Computed values

orthorhombic lithium nickel dioxide [Pmmn] by r²SCAN+U -> formation energy -1.50 eV per atom [lab value: LiNiO2 (R-3m): formation enthalpy -593.2 kJ/mol (powder, 298 K, high-temperature oxide melt drop solution calorimetry)]
monoclinic MgFeMo<sub>2</sub>O<sub>8</sub> (magnesium iron molybdenum oxide) [P2/c] by r²SCAN+U -> density 5.03 g/cm³